Calculated properties

According to DFT (LDA), Ir₂Bi₅O₁₂ (C2/m) (compare: mixture) has a volume in LDA of 13.98 Å³ per atom, a formation energy in LDA of -1.339 eV per atom and a largest moment on an atom in LDA of 0.00 μB.
According to DFT (LDA), Ti5MoN6 (C2/m) (compare: mixture) has a volume in LDA of 9.16 Å³ per atom and a formation energy in LDA of -1.896 eV per atom.
According to DFT (LDA), Ga₃Ba₃N₅ (C2/c) (compare: mixture) has a volume in LDA of 16.50 Å³ per atom and a formation energy in LDA of -0.802 eV per atom. In the lab, Ga3Ba3N5 (C2/c) shows a volume of 17.38 Å³/atom (293 K, diffraction).
At the DFT (LDA) level, Fe3Co5 (Cmmm) (compare: elements) shows a volume in LDA of 10.45 Å³ per atom, a formation energy in LDA of 0.112 eV per atom and a largest moment on an atom in LDA of 2.55 μB.
According to DFT (LDA), In₃MgSc₅ (P6₃/mcm) (compare: elements) has a volume in LDA of 21.20 Å³ per atom, a formation energy in LDA of -0.450 eV per atom and a largest moment on an atom in LDA of 0.00 μB.
According to DFT (LDA), PrPdZn (P-62m) (compare: structure) (remark: 4f levels left out) has a volume in LDA of 19.87 Å³ per atom and a formation energy in LDA of -0.648 eV per atom.
At the DFT (LDA) level, Ga₂CoZr₆ (P6̄2m) (compare: mixture) shows a volume in LDA of 18.60 Å³ per atom, a formation energy in LDA of -0.449 eV per atom and a largest moment on an atom in LDA of 0.00 μB.
At the DFT (LDA) level, CoTaB (Pmmn) (compare: elements) shows a volume in LDA of 10.41 Å³ per atom, a formation energy in LDA of -0.697 eV per atom and a largest moment on an atom in LDA of 0.00 μB.
According to DFT (LDA), Lu (P63/mmc) (compare: elements) has a volume in LDA of 25.98 Å³ per atom, a formation energy in LDA of 0.000 eV per atom and a largest moment on an atom in LDA of 0.00 μB. In experiments on it, the volume is 29.69 Å³/atom (diffraction).
According to DFT (LDA), TlCd₂Pd₅ (I4/mmm) (compare: mixture) has a volume in LDA of 15.77 Å³ per atom and a formation energy in LDA of -0.339 eV per atom.
At the DFT (LDA) level, Y₄AsTe₃ (Cmmm) (compare: mixture) shows a volume in LDA of 26.43 Å³ per atom and a formation energy in LDA of -1.519 eV per atom.
At the DFT (LDA) level, Ni₄La₃Si₄ (Immm) (compare: mixture) shows a volume in LDA of 17.48 Å³ per atom and a formation energy in LDA of -0.775 eV per atom.
According to DFT (LDA), monoclinic CoGe (compare: structure) has a volume in LDA of 12.48 Å³ per atom and a formation energy in LDA of -0.331 eV per atom.
According to DFT (LDA), zvyagintsevite (PbPd₃) (compare: elements) has a volume in LDA of 15.98 Å³ per atom and a formation energy in LDA of -0.307 eV per atom. Measurements on PbPd3 (Pm-3m) find a volume of 16.16 Å³/atom (diffraction) and a formation enthalpy of -118.4 kJ/mol, or -0.3068 eV/atom (high-temperature direct synthesis calorimetry).
According to DFT (LDA), Al₂CoZr₆ (P6̄2m) (compare: mixture) has a volume in LDA of 18.99 Å³ per atom, a formation energy in LDA of -0.354 eV per atom and a largest moment on an atom in LDA of 0.00 μB.
According to DFT (LDA), Ir₄HfY₃ (P4/mmm) (compare: mixture) has a volume in LDA of 18.40 Å³ per atom and a formation energy in LDA of -0.827 eV per atom.